compound & symmetry & case & functional & remark & result & lab value \\
\hline
HfTiAg & P4/nmm, #129 & - & BLYP & - & volume 19.6 Å³/atom & - \\
ordered Zr2Sn0.5Ge0.5 & Imma, #74 & - & HISS & - & density of states within about 0.4 eV of the Fermi level 0.585 states/eV per atom & - \\
ZnGeO3 & Amm2, #38 & - & LDA & - & formation energy -1.77 eV/atom & - \\
Zr3S4Te2 & P-3m1, #164 & - & r²SCAN+rVV10 & - & lowest optical phonon at the zone centre (negative if imaginary) 19.44 cm⁻¹ & - \\
ordered Zn0.5Hg0.5Se & Cm, #8 & +2% [001] uniaxial strain, lateral dimensions fixed & MACE-MPA-0 (machine-learned potential) & - & lowest optical phonon at the zone centre (negative if imaginary) 20.70 cm⁻¹ & - \\
MgCO3 & P321 & +2% uniaxial strain along [0001] & PBEsol & without LO-TO splitting & highest zone-center phonon 1451 cm-1 & unstrained MgCO3 (R-3c): highest zone-centre phonon 1446 cm⁻¹ (single crystal, Raman) \\
CoWP2 & P63/mmc, #194 & - & r2SCAN & - & density of states within about 0.2 eV of the Fermi level 0.459 states/eV per atom & - \\
ZnTaVO6 & P1, #1 & - & HLE16 & doubtful & electron effective mass 6.60 m_e & - \\